First-principles data

crystal, symmetry, system, measured, method, result
W4Re3MoSn4, Amm2, -, -, PBEsol, formation energy 0.07 eV per atom
MnFeGe(010) slab, "Pmmn, #59", 3.8 Å thick layer, -, mBEEF, largest spin moment on one atom 3.999 μB
LaRu2GeSi, I4mm, "(100) surface, 4.2 Å film", -, HSE06, density of states within about 0.2 eV of the Fermi level 0.598 states/eV per atom
Na3MoO3F3, "R3, #146", -, volume = 13.31 Å³/atom (diffraction), vdW-DF3-opt1, volume 13.0 Å³ per atom